monoclinic PdSeO3 in C2/m was studied in DFT-HSE06, where its calculated Eg equals 2.50 eV. Experiment gives PdSeO3 (P21/m) an optical gap of 2.71 eV (nanostructure, 2 layers, UV-vis absorption).